Computed values

According to PBEsol, CsRbIn2O2 (Cm) has a theoretical widest gap near the Fermi level of 0.740 eV and a theoretical gap between filled and empty levels of 0.740 eV.
At the HSE06 level, Ti4CoCu3 (I4mm) shows a theoretical band gap of 0.00 eV.
According to r2SCAN, a neutral Ga-on-In antisite (site 2 of 2) in In2GaAl3Sb6 (P1) (36-atom cell) has a mean outward shift of the defect site's first shell of neighbours of -0.134 Å and a largest shift of a host atom of 0.142 Å.
At the r2SCAN level, the Ga_In defect (next to 4 N) in In3AlN3P (P3m1) (1-in-12 replacement) shows a lattice constant a of 3.534 Å, a lattice constant c of 11.88 Å, a mean distance from the doped site to its 4 nearest neighbours of 2.006 Å and a change in volume per atom of -1.991 %.
According to LDA, SrIr2As2(100) (I4/mmm) (film 8.1 angstroms in thickness) has a density of states within about 0.2 eV of the Fermi level of 0.309 states/eV per atom.
According to LDA, Cs3AuGe4 (Pmmn) (remark: doubtful: it includes the strain energy of another functional's geometry) has a formation energy of -0.29 eV/atom.
According to BEEF-vdW, TaNbWSi6(100) (Fmm2) (film 9.2 angstroms in thickness) has a density of states within about 0.2 eV of the Fermi level of 0.395 states/eV per atom.
At the HSE06 level, KHSe3(001) (P-1) (film 12.6 angstroms in thickness) shows an electron affinity of 3.52 eV.
At the HSE06 level, the As_Ta defect in Ba2BiTaO6 (R-3) (1-in-4 replacement) shows a theoretical widest gap near the Fermi level of 1.661 eV and a theoretical gap between filled and empty levels of 1.661 eV. As measured, Ba2BiTaO6 (R-3) has a band gap of 3.2 eV (film, 40 nm, optical absorption).
According to HSE06, the Be_Ge defect in thortveitite-type Sc2Ge2O7 (1-in-6 replacement) has a theoretical widest gap near the Fermi level of 3.520 eV, a theoretical gap between filled and empty levels of 2.105 eV, a net spin moment of the cell of 2 μB and a largest spin moment on one atom of 0.599 μB.
At the MACE-MPA-0+D3(BJ) (machine-learned potential) level, a 2D slab of Te2Se (R3m) (number of layers: 2) shows a cleavage energy of 0.54 J/m2.
According to HSE06, vanadium substituting for Ti in TiMoGe4 (C2/m) (1-in-6 replacement) has a density of states within about 0.4 eV of the Fermi level of 0.269 states/eV per atom.
At the LDA level, the Hg_Li defect in LiLuC2O6 (R-3) (1-in-4 replacement) (remark: doubtful: it includes the strain energy of another functional's geometry) shows a substitution energy of 5.84 eV.
At the r2SCAN level, Mn2FePtNi2(110) (P4mm) (film 3.8 angstroms in thickness) shows a mean distance to the nearest neighbour of 2.420 Å, a distance between the film's outermost nuclei of 2.333 Å and a shortest distance between two atoms of 2.328 Å.
According to vdW-DF3-opt2, a neutral Ca vacancy (site 1 of 2) in Ca3Pt4Ga4 (I-42m) (33-atom cell) has a density of states within about 0.4 eV of the Fermi level of 0.399 states/eV per atom.
At the r2SCAN level, a neutral Se-on-Te antisite in Y8SiTe3Se3 (R-3m) (30-atom cell, from the pure elements) shows a formation energy of -0.88 eV.